Calculated properties

We ran HSEsol on K2ZnSb2Te5 (Pnma) and found that its energy released on O2 uptake is 4.17 eV per molecule.

We ran r2SCAN+U on CrV3O6 (Ia-3) and found that its cell volume per atom is 10.3 A^3/atom.

We ran r2SCAN meta-GGA on BaMg2Te3 (P-4m2) and found that its density ρ is 4.50 g/cm3, its energy relative to the most stable decomposition products is 71 meV per atom and its E_coh per atom is 3.39 eV per atom.

When Sr2ZnCoO4 (Pmc2_1) is calculated with HSE06 hybrid DFT, the E_form is -2.14 eV per atom.

We ran r2SCAN meta-GGA on Cr3CoB2 (Fmm2) (spin polarization neglected) and found that its cell volume per atom is 9.0 A^3/atom.

When Na2BaSiO4 (Pnma) is calculated with HSE06 hybrid DFT, the computed E_gap is 5.56 eV.

We ran r2SCAN+U on DyV8O12 (I41/amd) and found that its shear modulus is 48 GPa and its modulus of elasticity in tension is 133 GPa.

We ran r2SCAN+rVV10 on Al4Ge3SiSe4 (Pm) and found that its net spin moment is 0.00 μB/atom.

When the (010) face of HfTi2C3 (Immm) is calculated with r2SCAN meta-GGA, the work function φ is 4.41 eV.

We ran r2SCAN meta-GGA on Hg15Ni13O28 (P-3) and found that its density ρ is 9.60 g/cm3, its energy relative to the most stable decomposition products is 27 meV per atom and its E_coh per atom is 3.36 eV per atom.

We ran r2SCAN meta-GGA on B4C (tetraboron carbide) (Cm) and found that its shear modulus is 212 GPa and its modulus of elasticity in tension is 495 GPa. When B4C (R-3m) is measured, the Young's modulus is 448 GPa (293 K). When B4C (rhombohedral, R-3m) is measured, the shear modulus is 186.5 GPa (298 K).

We ran r2SCAN meta-GGA on V10Si6B (P-31m) and found that its density ρ is 5.42 g/cm3, its energy relative to the most stable decomposition products is -15 meV per atom, its E_coh per atom is 5.43 eV per atom and its DOS at EF is 0.58 per eV per atom.

We ran r2SCAN+rVV10 on Ni2Cu3Bi3 (P-3) and found that its E_form is 0.05 eV per atom.

We ran r2SCAN meta-GGA on B2 nickel monoaluminide (Pm-3m) and found that its shear modulus is 84 GPa and its modulus of elasticity in tension is 218 GPa. Experiment gives NiAl (Pm-3m) a shear modulus of 71.5 GPa (polycrystal, 295 K) and a Young's modulus of 184 GPa (293 K).

When Sc2Fe3Sn (P-3m1) (spin polarization neglected) is calculated with r2SCAN meta-GGA, the density ρ is 6.88 g/cm3, the E_coh per atom is 3.76 eV per atom and the DOS at EF is 1.56 per eV per atom.

When AuVSe3 (Pm) is calculated with r2SCAN+rVV10, the E_form is -0.49 eV per atom.